Calculated properties

Q: What does MACE-MPA-0 (machine-learned potential) give for RuSc₆Te₂ (P6̄2m) (-0.75% [11̄00] uniaxial strain)?
A: The energy relative to the unstrained cell is 0.219 meV/atom and the uniaxial stress, positive in tension is -0.420 GPa.

Q: What does DFT (PBEsol) give for CdFeRh4Al2 (P4/mmm)?
A: The elastic constant C13 is 157.9 GPa, the elastic constant C33 is 291.4 GPa, the elastic constant C44 is 111.6 GPa, the largest spin moment on one atom is 3.223 μB, the Poisson's ratio (Hill average) is 0.305 and the longitudinal speed of sound in a polycrystal is 5.850 km/s.

Q: What does DFT (PBEsol) give for RuSrBa₂Se₆ (I4/m)?
A: The density of states within about 0.2 eV of the Fermi level is 0.653 states/eV per atom, the spin polarisation near the Fermi level is -33.19 % and the largest spin moment on one atom is 0.522 μB.

Q: What does HSE06 hybrid DFT give for Cu₂YSb (P6₃/mmc)?
A: The density of states within about 0.2 eV of the Fermi level is 0.067 states/eV per atom.

Q: What does MACE-MPA-0 (machine-learned potential) give for Zn₃Cd₂STe₄ (R3m)?
A: The shear modulus (Hill average) is 14.53 GPa, the Young's modulus (Hill average) is 38.97 GPa, the elastic constant C11 is 60.62 GPa, the elastic constant C12 is 33.87 GPa, the elastic constant C13 is 24.60 GPa and the elastic constant C33 is 82.07 GPa.

Q: What does r2SCAN meta-GGA give for ordered MnSe₀.₂Te₀.₈ (I4̄m2) (ferromagnetic order)?
A: The energy of formation is -0.61 eV/atom.

Q: What does MS2 give for SnPtSe4 (C2/m) (remark: doubtful: it includes the strain energy of another functional's geometry)?
A: The energy of formation is -0.42 eV/atom.

Task: estimate the WC result for BiAuLi₂ (Cmcm).
Answer: volume 20.7 Å³/atom
Experimentally, BiAuLi2 (F-43m) has a volume of 18.38 Å³/atom (diffraction).

Q: What does DFT-LDA give for LiNa₂SbS₄ (I4̄) (lattice fixed to that of Na₂LiSbSe₄) (remark: doubtful)?
A: The mean electron mass is 0.39 m_e.

Q: What does TM give for MnP-type iridium monosilicide (Pnma)?
A: The volume is 13.9 Å³/atom.
As measured, IrSi (Pnma) has a volume of 13.99 Å³/atom (diffraction).

Q: What does r²SCAN+rVV10 give for C₄MnNS₅ (C2/c) (at a pressure of 1 GPa)?
A: The volume is 20.3 Å³/atom.

Task: estimate the WC result for MnBiO3 (Pm-3m).
Answer: density of states within about 0.2 eV of the Fermi level 0.280 states/eV per atom, spin polarisation near the Fermi level -19.07 % and largest spin moment on one atom 3.047 μB
In experiments on MnBiO3 (monoclinic perovskite, C2), the ordered moment is 3.2 μB (for Mn, 20 K, neutron powder diffraction).

Task: estimate the DFT (PBEsol) result for Li2CdPbO4 (Imma) (Imma order with 46% unlike pairs).
Answer: energy of formation -1.38 eV/atom

Task: estimate the r2SCAN meta-GGA result for ordered Ge₀.₈Si₀.₂C (Cm).
Answer: energy of formation 0.56 eV/atom

Q: What does HSE06 hybrid DFT give for titanite-type CaGe₂O₅ (C2/c)?
A: The calculated smallest direct gap is 4.661 eV.

Q: What does DFT (PBEsol) give for AlGa₂NAs₂ (P3m1)?
A: The energy of formation is -0.18 eV/atom.

Task: estimate the DFT-LDA result for CaLaNi4As4 (P4/mmm).
Answer: density of states within about 0.2 eV of the Fermi level 0.532 states/eV per atom

Task: estimate the HSE06 hybrid DFT result for AlMo8 (I4/mmm).
Answer: density of states within about 0.2 eV of the Fermi level 0.442 states/eV per atom

Task: estimate the r2SCAN meta-GGA result for Fe2MnNi4 (Imm2) (remark: doubtful: it relaxed to a cell whose proportions differ from the given one's by over 8%).
Answer: energy of formation -0.04 eV/atom

Task: estimate the MACE-MPA-0 (machine-learned potential) result for WTi3O8 (Immm) (-2.4% biaxial strain in the (001) plane).
Answer: energy relative to the unstrained cell 19.11 meV/atom and mean in-plane stress, positive in tension -12.03 GPa

Task: estimate the N12 result for Ni₂CuCo₃ (P3m1) (remark: doubtful: it includes the strain energy of another functional's geometry).
Answer: energy of formation 0.04 eV/atom

Q: What does MACE-MPA-0+D3(BJ) (machine-learned potential) give for Si6H22N2O6P2 (P21/c) (remark: doubtful: it relaxed to a cell whose proportions differ from the given one's by over 8%)?
A: The volume is 11.9 Å³/atom.

Task: estimate the HSE12s result for lanthanum monosilicate (C2/c) (-1.5% equibiaxial strain in (001)).
Answer: calculated smallest direct gap 5.804 eV and hole mass (harmonic mean over directions) 2.113 m_e

Task: estimate the DFT (PBEsol) result for Nb₂Cs₃S₁₁ (C2/c).
Answer: elastic Debye temperature 137.1 K